Computed values

1. copper(II) phosphide (P4_2/nmc): r²SCAN density of states within about 0.4 eV of the Fermi level 0.491 states/eV per atom
2. C10H9BrN2O (P-1): r2SCAN+D3(BJ) mean electron mass 2.90 m_e
3. krypton (Fm-3m), 6 GPa: r2SCAN+D3(BJ) calculated band gap 8.62 eV; vs experiment: Kr (solid, Fm-3m) at ambient pressure: band gap 11.61 eV
4. IrGa4Al (I4/mcm), -3.6% biaxial strain in the (001) plane, other dimensions held: LDA (remark: doubtful: the result may owe much to the strain of another method's geometry) density of states within about 0.4 eV of the Fermi level 0.360 states/eV per atom
5. CuBaSeO6 (P312): MACE-MPA-0 (machine-learned potential) lowest optical phonon at the zone centre (negative if imaginary) 77.09 cm⁻¹
6. BaSrCo4P8 (P4/mmm), +2% biaxial strain in the (001) plane: SevenNet-l3i5 (machine-learned potential) energy relative to the unstrained cell 6.972 meV/atom, mean in-plane stress, positive in tension 3.248 GPa
7. Ni4Co3RuGe4 (P3m1): rMS-RPBEl net moment 0.26 μB/atom
8. tetragonal indium monotelluride: BEEF-vdW onset of strong absorption (10 per μm) 1.590 eV, reflectance at 589 nm 47.74 %, refractive index at 589 nm 4.770, extinction coefficient at 589 nm 1.793, refractive index at 193 nm 0.814, extinction coefficient at 193 nm 1.932
9. HgMn3S2Te2 (R3m): r²SCAN net moment 1.87 μB/atom
10. BeHgMgS3 (P3m1): PET-OMAD-S+D3(BJ) (machine-learned potential) bulk modulus 68 GPa
11. C10H6O6 (C2/c): r2SCAN-L calculated band gap 2.41 eV
12. Sn2GeC (P-6m2): r²SCAN volume 23.2 Å³/atom
13. C2N2 (Pbca): evGW@r2SCAN calculated smallest direct gap 9.943 eV
14. IAtCl2 (P-1), 1.5 GPa: r2SCAN+D4 calculated smallest direct gap 0.816 eV
15. LuCuSSe (C2/m): PBEsol volume 20.3 Å³/atom
16. Pt2V2S6TeSe (P1), ferromagnetic order: r2SCAN+D3(BJ) volume 19.7 Å³/atom
17. Mn2V6Hf (C2/m): PBEsol bulk modulus 201 GPa
18. NiFe3 (Immm): BLYP net moment 2.08 μB/atom
19. SnAg2S2Te (Cmc2_1), +1.5% axial strain in the [100] direction: vdW-DF-cx calculated smallest direct gap 0.158 eV
20. Ga2TeSe (P3m1), P3m1 chemical order, 0% hetero-pairs: rev-vdW-DF2 volume 27.8 Å³/atom
21. palladium ditelluride (P-3m1), +1.5% (10-10) biaxial strain: LDA volume 23.9 Å³/atom; vs experiment: unstrained PdTe2 (P-3m1): volume 23.90 Å³/atom (113 K, diffraction)
22. In3GaAs3P (Cm): PBEsol energy of formation -0.22 eV/atom
23. PtRaCl6 (R-3m): PBEsol shear modulus (Hill average) 10.79 GPa, Young's modulus (Hill average) 28.20 GPa, elastic constant C11 28.35 GPa, elastic constant C12 15.93 GPa, elastic constant C13 19.60 GPa
24. Ga2SbNAs2 (P3m1): PBEsol volume 18.9 Å³/atom